DFT results

[MACE-MPA-0 (machine-learned potential)] Cd4MgO5 (space group I4/m): volume = 12.9 Å3/atom
[MACE-MPA-0 (machine-learned potential)] Au2BaP4 (space group Fddd): volume = 23.6 Å3/atom; vs experimental value: volume 22.54 Å³/atom (293 K, diffraction)
[MACE-MPA-0 (machine-learned potential)] MgCd6ZnS8 (space group P-42m), neutral S vacancy (next to 3 Cd and 1 Mg), 32-atom cell, from the pure elements: ΔEf = 2.81 eV
[PBEsol] TaCo3 (space group P63/mmc): calculated bandgap = 0.00 eV
[HSE06] PtTi2 (space group I4/mmm), substitutional Ag on the Pt site, 1 out of 9: substitution energy = 2.39 eV
[HSE06] HfPtS6Sn (space group P312), sheet, number of layers: 2: E_vac − E_VBM = 7.14 eV
[r2SCAN] BGaRu2 (space group C2/c), substitutional Cu on the Ru site, 1 out of 12: substitution energy = 1.26 eV
[PBEsol+DMFT] NiAs-type cobalt monoantimonide, (11-20) surface, thickness t = 5.7 Å: largest screened d-shell local moment in the paramagnetic phase = 0.730 μ_B, largest instantaneous d-shell magnetic moment = 1.526 μ_B, m*/m_band = 2.128
[r2SCAN] Ir3La2RhSi4 (space group C222), substitutional In on the Si site (next to 4 Ir and 1 Si), 1 out of 12: DOS near EF (about ±0.4 eV) = 0.405 states/eV per atom
[HSE06+D3(BJ)] 2H-niobium disulphide, substitutional La on the Nb site, 1 out of 8 (remark: doubtful: it includes the strain energy of another functional's geometry): substitution energy = 0.82 eV
[rev-vdW-DF2+SOC] PuOI (space group P4/nmm), sheet, 1 layer: max. atomic spin moment ms = 4.610 μ_B, maximum magnitude of the site-projected orbital moment = 3.010 μ_B
[HSE06] AgZn2GaO4 (space group I-42m), (100) surface, 4.8 Å film: calculated bandgap = 2.25 eV
[HSE06] FeIrTa5V (space group Pmm2): formation energy from the elements = -0.13 eV/atom
[PBEsol] NdNi2Sb2 (space group P4/nmm), (1 0 0) surface, thickness t = 4.4 Å: work function φ = 4.20 eV
[MACE-MPA-0 (machine-learned potential)] As2S6Sn3 (space group P-3) (remark: without LO-TO splitting): ω_max(Γ) = 358 cm⁻¹
[HSE06] GeNbTa (space group Pnma), (0 0 1) surface, thickness t = 8.4 Å: calculated bandgap = 0.00 eV
[r2SCAN] Ga2PdRu (space group Fm-3m), substitutional Co on the Ru site, 1 out of 8: cell parameter a = 6.048 Å, ⟨d⟩ from the doped site to its 8 NNs = 2.604 Å, relative change in volume per atom = -0.312 %
[LDA] AuCa2Pd (space group Fm-3m): DOS near EF (about ±0.2 eV) = 0.467 states/eV per atom, mean Fermi velocity ⟨vF⟩ = 6.848 10⁵ m/s
[PBEsol] CaLa4Te5 (space group I4/mmm): DOS near EF (about ±0.4 eV) = 0.597 states/eV per atom
[PBEsol] Bi2GeRh3 (space group Cm), substitutional Cd on the Bi site, 1 out of 12: substitution energy = 0.59 eV
[r2SCAN] Li2O6RuSn (space group Pnn2): net magnetic moment μ = 0.20 μ_B/atom
[PBEsol] FeMn4Ni4Pt, (110) film, about 9 Å thick, orientation given in the ordered crystal's axes, with cobalt in place of the outermost manganese: DOS near EF (about ±0.2 eV) = 0.863 states/eV per atom, DOS spin polarization near EF = -42.02 %, max. atomic spin moment ms = 3.628 μ_B
[r2SCAN] Co3Fe2Pd (space group P3m1) (remark: doubtful: it includes the strain energy of another functional's geometry): formation energy from the elements = 0.10 eV/atom
[PBEsol] AlPdZr2, (110) film, thickness ≈ 11 Å: calculated bandgap = 0.00 eV
[EV93] Al5CoCu2Rh2 (space group Amm2), (0 1 0) surface, thickness t = 8.3 Å: DOS near EF (about ±0.2 eV) = 0.400 states/eV per atom, DOS spin polarization near EF = -0.50 %, max. atomic spin moment ms = 0.581 μ_B
[r2SCAN+rVV10] CdCl2OPb (space group P2_1/c), (0 1 0) surface, thickness t = 6.0 Å: CBM depth below vacuum = 3.24 eV
[vdW-DF3-opt1] In3Se (space group R-3m): DOS near EF (about ±0.2 eV) = 0.377 states/eV per atom, mean Fermi velocity ⟨vF⟩ = 9.223 10⁵ m/s
[HSE06] Fe5Hf6Ni (space group Immm), (0 0 1) surface, thickness t = 13.2 Å (remark: doubtful: it includes the strain energy of another functional's geometry): surface energy σ = 2.71 J/m^2
[PBEsol] PdRh5 (space group P4/mmm), (1 1 0) surface, thickness t = 3.8 Å: DOS near EF (about ±0.2 eV) = 2.275 states/eV per atom
[r2SCAN+SOC] Ca2GaPt2 (space group P-1), substitutional Al on the Ga site, 1 out of 6 (remark: doubtful: it includes the strain energy of another functional's geometry): substitution energy = -0.20 eV
[r2SCAN] LaPd (space group Pnma), substitutional Zr on the La site, 25% Zr doping: cell parameter a = 7.194 Å, b lattice parameter = 4.711 Å, unit-cell edge length c = 5.618 Å, ⟨d⟩ from the doped site to its 7 NNs = 2.884 Å, relative change in volume per atom = -6.939 %
[r2SCAN] MoTa6W5 (space group Immm), (0 1 0) surface, thickness t = 13.6 Å: work function φ = 4.83 eV